DFT results

According to HSE06@PBE, novgorodovaite (CaCH$_{2}$O$_{3}$Cl) ((001)-plane biaxial strain: +2%) has a computed minimum direct energy gap of 5.487 eV. At the HSE03 level, VTaO$_{4}$ [#36] shows a computed minimum direct energy gap of 3.263 eV and a largest on-site spin moment of 1.528 μ_B. In the lab, In0.25Ga0.75N (alloy, wurtzite, P63mc) shows a band gap of 2.71 eV (film, spectroscopic ellipsometry). At the DFT (PBE) level, InGa$_{3}$N$_{4}$ [#7] shows a computed minimum direct energy gap of 0.948 eV. At the hybrid DFT (HSE06) level, SnSi$_{2}$Ge$_{3}$ [#119] (+1.2% shear, axes [100] and [001]) shows a computed minimum direct energy gap of 0.772 eV. At the GLLB-SC level, Li2BeSiO4 [C2221] (-1.5% biaxial strain in the (001) plane) shows a computed minimum direct energy gap of 9.674 eV. At the hybrid DFT (HSE06) level, In2TeSe [R3m] shows a computed minimum direct energy gap of 0.474 eV. According to GW (G₀W₀@PBE), SnSiC$_{2}$ [#186] (constrained to the PbSiC$_{2}$ lattice) has a computed minimum direct energy gap of 2.619 eV. At the DFT (PBE) level, NaHZnP$_{2}$O$_{7}$ [#2] (-3% uniaxial deformation along [100]) shows a computed minimum direct energy gap of 4.595 eV. Experimentally, unstrained ZnS (2H, P63mc) has a band gap of 3.91 eV (2 K, gap at Gamma). At the DFT (PBE) level, wurtzite ZnS [#186] ((0001)-plane biaxial strain: -0.8%) shows a computed minimum direct energy gap of 2.095 eV. In the lab, unstrained LiCl (Fm-3m) shows a band gap of 9.4 eV. At the DFT (PBE) level, B1 LiCl ((110)-plane biaxial strain: +0.8%) shows a computed minimum direct energy gap of 6.157 eV. According to HSE06@PBE, MgZnSi2N4 [Pc] (at 5 GPa) has a computed minimum direct energy gap of 5.775 eV. At the DFT (PBE) level, kesterite Cu$_{2}$ZnSnS$_{4}$ (uniaxial [001] strain of +1.6%, laterally clamped) (remark: doubtful: the gap is so narrow that the bands may be crossed or inverted) shows a computed minimum direct energy gap of 0.059 eV. According to DFT (PBEsol), HfZrO$_{4}$ [#115] has a computed minimum direct energy gap of 4.362 eV. According to BLYP, HfZr$_{3}$O$_{8}$ [#71] has a computed minimum direct energy gap of 3.655 eV. According to DFT (PBEsol), BaAl2SnO6 [R32] (at 6 GPa) has a computed minimum direct energy gap of 0.291 eV. According to HSE06@PBE, SnSi$_{2}$O$_{6}$ [#21] has a computed minimum direct energy gap of 5.297 eV. Experiment gives PbS (Fm-3m) a smallest direct gap of 0.41 eV (rocksalt, 300 K). According to DFT (PBE), galena (PbS) [#225] has a computed minimum direct energy gap of 0.497 eV. At the DFT (r2SCAN) level, B5N2P3 [Imm2] (+2% biaxial strain in the (010) plane) shows a computed minimum direct energy gap of 1.003 eV. According to HSE06@PBE, LaYAl2S6 [R32] (-2.4% biaxial strain in the (0001) plane) has a computed minimum direct energy gap of 2.399 eV. At the hybrid DFT (HSE06) level, LaYSc$_{2}$O$_{6}$ [#8] (+2.25% uniaxial deformation along [100]) shows a computed minimum direct energy gap of 5.013 eV. As measured, unstrained SrTiO3 (cubic perovskite, Pm-3m) has a smallest direct gap of 3.75 eV. According to DFT (PBE), cubic SrTiO$_{3}$ [#221] ((001)-plane biaxial strain: +2%) has a computed minimum direct energy gap of 2.086 eV. At the DFT (PBEsol) level, zinc-blende SiGe [F-43m] shows a computed minimum direct energy gap of 1.575 eV. At the DFT (PBEsol) level, Sr$_{2}$ZrTiO$_{6}$ [#38] shows a computed minimum direct energy gap of 3.073 eV. At the mBJ level, SnIn$_{2}$ZrO$_{6}$ [#155] shows a computed minimum direct energy gap of 2.069 eV. According to DFT (LDA), InAl5P2As4 [Pmm2] has a computed minimum direct energy gap of 1.284 eV. According to LAK, Ba3SnTi2O9 [P4/mmm] (on the lattice of Pb3SnTi2O9) has a computed minimum direct energy gap of 2.560 eV. According to hybrid DFT (HSE06), Mg$_{2}$ZrTiO$_{6}$ [#99] has a computed minimum direct energy gap of 4.655 eV. When InSb (F-43m) is measured, the band gap is 0.17 eV (ZnS type, 298 K). At the hybrid DFT (HSE06) level, zinc-blende InSb [#216] shows a computed minimum direct energy gap of 0.207 eV. According to PBE0, Pb$_{2}$HfTiO$_{6}$ [#99] (+1% uniaxial deformation along [001]) has a computed minimum direct energy gap of 4.691 eV. According to PBE0, Mg2Cd2Se3Te [P3m1] (+1.2% biaxial strain in the (0001) plane) has a computed minimum direct energy gap of 2.523 eV. At the HSE06@PBE level, LaYLu$_{2}$O$_{6}$ [#164] shows a computed minimum direct energy gap of 4.926 eV. Experimentally, Se (P21/c) has a band gap of 1.74 eV (β). At the PBEsol+D3(BJ) level, monoclinic Se [#14] shows a computed minimum direct energy gap of 1.204 eV.